Simulation summary

Calculations on tetragonal Fe-Ni-Pt compound FeNi$_2$Pt (P4/mmm) with r²SCAN yield a plasma frequency of 5.83 eV, a rms Fermi velocity of 5.45 ×10⁵ m/s, a resistivity times mean free path of 10.3 ×10⁻¹⁶ Ω m², a lowest plasma frequency of 5.80 eV, a highest plasma frequency of 5.85 eV and a resistivity times mean free path along best axis of 10.2 ×10⁻¹⁶ Ω m².

Calculations on Fe2MnAl (I4mm) with r²SCAN yield a plasma frequency of 2.34 eV, a rms Fermi velocity of 1.91 ×10⁵ m/s, a resistivity times mean free path of 18.6 ×10⁻¹⁶ Ω m², a lowest plasma frequency of 1.63 eV, a highest plasma frequency of 2.62 eV and a resistivity times mean free path along best axis of 14.5 ×10⁻¹⁶ Ω m².

Calculations on tetragonal Co-Rh-Ir compound CoRh$_2$Ir (I4/mmm) with r²SCAN yield a plasma frequency of 4.06 eV, a rms Fermi velocity of 3.14 ×10⁵ m/s, a resistivity times mean free path of 10.3 ×10⁻¹⁶ Ω m², a lowest plasma frequency of 3.90 eV, a highest plasma frequency of 4.14 eV and a resistivity times mean free path along best axis of 9.96 ×10⁻¹⁶ Ω m².

Calculations on orthorhombic Sc-Ru-Ga compound ScRu$_3$Ga$_2$ (Cmmm) with r²SCAN yield a plasma frequency of 4.47 eV, a rms Fermi velocity of 3.98 ×10⁵ m/s, a resistivity times mean free path of 11.3 ×10⁻¹⁶ Ω m², a lowest plasma frequency of 3.82 eV, a highest plasma frequency of 5.39 eV and a resistivity times mean free path along best axis of 8.44 ×10⁻¹⁶ Ω m².

With r²SCAN, we obtain for Zr2C (R-3m) a plasma frequency of 3.95 eV, a rms Fermi velocity of 4.48 ×10⁵ m/s, a resistivity times mean free path of 14.7 ×10⁻¹⁶ Ω m², a lowest plasma frequency of 3.01 eV, a highest plasma frequency of 4.35 eV and a resistivity times mean free path along best axis of 12.2 ×10⁻¹⁶ Ω m².

With r²SCAN, we obtain for HfTiPd4Al2 (P-6m2) a plasma frequency of 4.06 eV, a rms Fermi velocity of 3.87 ×10⁵ m/s, a resistivity times mean free path of 12.6 ×10⁻¹⁶ Ω m², a lowest plasma frequency of 3.17 eV, a highest plasma frequency of 4.44 eV and a resistivity times mean free path along best axis of 10.7 ×10⁻¹⁶ Ω m².

With r²SCAN, we obtain for cubic Ba$_2$SnSbO$_6$ (Fm$\bar{3}$m) a plasma frequency of 3.66 eV, a rms Fermi velocity of 9.46 ×10⁵ m/s and a resistivity times mean free path of 35.7 ×10⁻¹⁶ Ω m².

With r²SCAN, we obtain for monoclinic Ca-Ni-Zn compound Ca$_2$Ni$_2$Zn (C2/c) a plasma frequency of 3.16 eV, a rms Fermi velocity of 3.95 ×10⁵ m/s, a resistivity times mean free path of 20.7 ×10⁻¹⁶ Ω m², a lowest plasma frequency of 2.75 eV, a highest plasma frequency of 3.77 eV and a resistivity times mean free path along best axis of 14.9 ×10⁻¹⁶ Ω m².

Calculations on rhombohedral Ag$_{12}$Te$_6$Se (R$\bar{3}$) with r²SCAN yield a plasma frequency of 1.95 eV, a rms Fermi velocity of 2.74 ×10⁵ m/s, a resistivity times mean free path of 38.1 ×10⁻¹⁶ Ω m², a lowest plasma frequency of 1.52 eV, a highest plasma frequency of 2.13 eV and a resistivity times mean free path along best axis of 32.8 ×10⁻¹⁶ Ω m².

With r²SCAN, we obtain for Cu3Au3Ga2 (R32) a plasma frequency of 6.11 eV, a rms Fermi velocity of 9.26 ×10⁵ m/s, a resistivity times mean free path of 12.6 ×10⁻¹⁶ Ω m², a lowest plasma frequency of 6.08 eV, a highest plasma frequency of 6.13 eV and a resistivity times mean free path along best axis of 12.6 ×10⁻¹⁶ Ω m².

Calculations on orthorhombic Ca-Mg-Sn compound CaMg$_{14}$Sn (Amm2) with r²SCAN yield a plasma frequency of 4.58 eV, a rms Fermi velocity of 6.69 ×10⁵ m/s, a resistivity times mean free path of 16.7 ×10⁻¹⁶ Ω m², a lowest plasma frequency of 4.21 eV, a highest plasma frequency of 4.87 eV and a resistivity times mean free path along best axis of 15.1 ×10⁻¹⁶ Ω m².

Calculations on Pd5Cu2Te (I4/mmm) with r²SCAN yield a plasma frequency of 2.74 eV, a rms Fermi velocity of 3.48 ×10⁵ m/s, a resistivity times mean free path of 26.0 ×10⁻¹⁶ Ω m², a lowest plasma frequency of 2.68 eV, a highest plasma frequency of 2.85 eV and a resistivity times mean free path along best axis of 24.7 ×10⁻¹⁶ Ω m².

Calculations on hexagonal titanium aluminum antimonide (Ti$_6$AlSb$_2$) (P$\bar{6}$2m) with r²SCAN yield a plasma frequency of 1.46 eV, a rms Fermi velocity of 2.10 ×10⁵ m/s, a resistivity times mean free path of 52.0 ×10⁻¹⁶ Ω m², a lowest plasma frequency of 1.07 eV, a highest plasma frequency of 2.03 eV and a resistivity times mean free path along best axis of 27.2 ×10⁻¹⁶ Ω m².

Calculations on Cr3GeC2 (P63/mmc) with r²SCAN yield a plasma frequency of 3.53 eV, a rms Fermi velocity of 2.88 ×10⁵ m/s, a resistivity times mean free path of 13.2 ×10⁻¹⁶ Ω m², a lowest plasma frequency of 2.87 eV, a highest plasma frequency of 3.81 eV and a resistivity times mean free path along best axis of 11.2 ×10⁻¹⁶ Ω m².

With r2SCAN+rVV10, we obtain for monoclinic iridium ditelluride (IrTe$_2$) (C2) a plasma frequency of 2.97 eV, a rms Fermi velocity of 5.77 ×10⁵ m/s, a resistivity times mean free path of 34.0 ×10⁻¹⁶ Ω m², a lowest plasma frequency of 1.25 eV, a highest plasma frequency of 4.10 eV and a resistivity times mean free path along best axis of 18.4 ×10⁻¹⁶ Ω m². When IrTe2 (P-3m1) is measured, the plasma energy is 4.84 eV (single crystal, in the basal plane, 300 K, reflectance).

With r²SCAN, we obtain for tetragonal Sc-Mg-Zr compound ScMg$_{14}$Zr (P4/mmm) a plasma frequency of 3.63 eV, a rms Fermi velocity of 4.54 ×10⁵ m/s, a resistivity times mean free path of 18.9 ×10⁻¹⁶ Ω m², a lowest plasma frequency of 3.21 eV, a highest plasma frequency of 3.82 eV and a resistivity times mean free path along best axis of 17.8 ×10⁻¹⁶ Ω m².

With r²SCAN, we obtain for YbCu2 (P63/mmc) a plasma frequency of 2.51 eV, a rms Fermi velocity of 2.63 ×10⁵ m/s, a resistivity times mean free path of 23.8 ×10⁻¹⁶ Ω m², a lowest plasma frequency of 2.27 eV, a highest plasma frequency of 2.93 eV and a resistivity times mean free path along best axis of 18.6 ×10⁻¹⁶ Ω m².

With r²SCAN, we obtain for TiW2AlC2 (P63/mmc) a plasma frequency of 3.66 eV, a rms Fermi velocity of 3.66 ×10⁵ m/s, a resistivity times mean free path of 14.4 ×10⁻¹⁶ Ω m², a lowest plasma frequency of 2.75 eV, a highest plasma frequency of 4.04 eV and a resistivity times mean free path along best axis of 11.6 ×10⁻¹⁶ Ω m².

With r²SCAN, we obtain for tetragonal Sc-Ni-Ir compound Sc$_3$NiIr$_2$ (P4/mmm) a plasma frequency of 4.88 eV, a rms Fermi velocity of 5.83 ×10⁵ m/s, a resistivity times mean free path of 12.9 ×10⁻¹⁶ Ω m², a lowest plasma frequency of 3.80 eV, a highest plasma frequency of 6.51 eV and a resistivity times mean free path along best axis of 8.35 ×10⁻¹⁶ Ω m².

With r²SCAN, we obtain for Ba2AgGa4Ge3 (P-4m2) a plasma frequency of 3.63 eV, a rms Fermi velocity of 5.43 ×10⁵ m/s, a resistivity times mean free path of 24.1 ×10⁻¹⁶ Ω m², a lowest plasma frequency of 1.47 eV, a highest plasma frequency of 4.32 eV and a resistivity times mean free path along best axis of 17.7 ×10⁻¹⁶ Ω m².

With r²SCAN, we obtain for hexagonal Y-Co-Ni compound YCoNi (P$\bar{6}$m2) a plasma frequency of 1.82 eV, a rms Fermi velocity of 3.05 ×10⁵ m/s, a resistivity times mean free path of 47.6 ×10⁻¹⁶ Ω m², a lowest plasma frequency of 1.60 eV, a highest plasma frequency of 1.92 eV and a resistivity times mean free path along best axis of 45.8 ×10⁻¹⁶ Ω m².

Calculations on hexagonal V$_4$ZnAsN$_2$ (P$\bar{6}$m2) with r²SCAN yield a plasma frequency of 2.29 eV, a rms Fermi velocity of 2.08 ×10⁵ m/s, a resistivity times mean free path of 21.1 ×10⁻¹⁶ Ω m², a lowest plasma frequency of 1.46 eV, a highest plasma frequency of 2.61 eV and a resistivity times mean free path along best axis of 16.6 ×10⁻¹⁶ Ω m².

Calculations on tetragonal Ba-Ir-In compound BaIrIn$_3$ (I4mm) with r²SCAN yield a plasma frequency of 4.49 eV, a rms Fermi velocity of 5.76 ×10⁵ m/s, a resistivity times mean free path of 15.1 ×10⁻¹⁶ Ω m², a lowest plasma frequency of 3.90 eV, a highest plasma frequency of 4.77 eV and a resistivity times mean free path along best axis of 13.1 ×10⁻¹⁶ Ω m².

With r²SCAN, we obtain for cubic barium magnesium tantalum oxide (Ba$_2$MgTaO$_6$) (Fm$\bar{3}$m) a plasma frequency of 1.79 eV, a rms Fermi velocity of 1.87 ×10⁵ m/s, a resistivity times mean free path of 29.7 ×10⁻¹⁶ Ω m² and a spin polarisation of current of -100 %.

Calculations on tetragonal iron cobalt nickel nitride (Fe$_2$CoNiN) (P4/mmm) with r²SCAN yield a plasma frequency of 3.75 eV, a rms Fermi velocity of 3.28 ×10⁵ m/s, a resistivity times mean free path of 12.6 ×10⁻¹⁶ Ω m², a lowest plasma frequency of 3.74 eV, a highest plasma frequency of 3.76 eV and a resistivity times mean free path along best axis of 12.6 ×10⁻¹⁶ Ω m².

Calculations on SrAu2Sn2 (I4/mmm) with r²SCAN yield a plasma frequency of 6.03 eV, a rms Fermi velocity of 9.46 ×10⁵ m/s, a resistivity times mean free path of 13.2 ×10⁻¹⁶ Ω m², a lowest plasma frequency of 4.60 eV, a highest plasma frequency of 6.63 eV and a resistivity times mean free path along best axis of 11.1 ×10⁻¹⁶ Ω m².

With r²SCAN, we obtain for orthorhombic W-Mo-Ru compound WMo$_2$Ru$_5$ (Fmm2) a plasma frequency of 4.75 eV, a rms Fermi velocity of 4.14 ×10⁵ m/s, a resistivity times mean free path of 9.89 ×10⁻¹⁶ Ω m², a lowest plasma frequency of 4.23 eV, a highest plasma frequency of 5.13 eV and a resistivity times mean free path along best axis of 8.92 ×10⁻¹⁶ Ω m².

With r²SCAN, we obtain for tetragonal europium nickel silicide (EuNi$_2$Si$_2$) (I4/mmm) a plasma frequency of 3.90 eV, a rms Fermi velocity of 3.29 ×10⁵ m/s, a resistivity times mean free path of 11.6 ×10⁻¹⁶ Ω m², a lowest plasma frequency of 3.32 eV, a highest plasma frequency of 4.16 eV and a resistivity times mean free path along best axis of 10.5 ×10⁻¹⁶ Ω m².

Calculations on monoclinic Ni-Pd-Ga compound NiPdGa$_2$ (P2$_1$) with r²SCAN yield a plasma frequency of 3.79 eV, a rms Fermi velocity of 5.01 ×10⁵ m/s, a resistivity times mean free path of 18.0 ×10⁻¹⁶ Ω m², a lowest plasma frequency of 3.60 eV, a highest plasma frequency of 3.93 eV and a resistivity times mean free path along best axis of 17.0 ×10⁻¹⁶ Ω m².

Calculations on La2MnPt3Sb4 (P-4m2) with r²SCAN yield a plasma frequency of 2.37 eV, a rms Fermi velocity of 3.85 ×10⁵ m/s, a resistivity times mean free path of 39.1 ×10⁻¹⁶ Ω m², a lowest plasma frequency of 1.22 eV, a highest plasma frequency of 2.77 eV and a resistivity times mean free path along best axis of 29.5 ×10⁻¹⁶ Ω m².

Calculations on rhombohedral Sr-Ca-Ag compound Sr$_2$CaAg$_9$ (R$\bar{3}$m) with r²SCAN yield a plasma frequency of 4.02 eV, a rms Fermi velocity of 6.06 ×10⁵ m/s, a resistivity times mean free path of 20.9 ×10⁻¹⁶ Ω m², a lowest plasma frequency of 3.82 eV, a highest plasma frequency of 4.40 eV and a resistivity times mean free path along best axis of 19.4 ×10⁻¹⁶ Ω m².

Calculations on Eu2Co2O2SeS (P3m1) with r²SCAN yield a plasma frequency of 0.58 eV, a rms Fermi velocity of 0.82 ×10⁵ m/s, a resistivity times mean free path of 155 ×10⁻¹⁶ Ω m², a lowest plasma frequency of 0.56 eV, a highest plasma frequency of 0.62 eV and a resistivity times mean free path along best axis of 143 ×10⁻¹⁶ Ω m².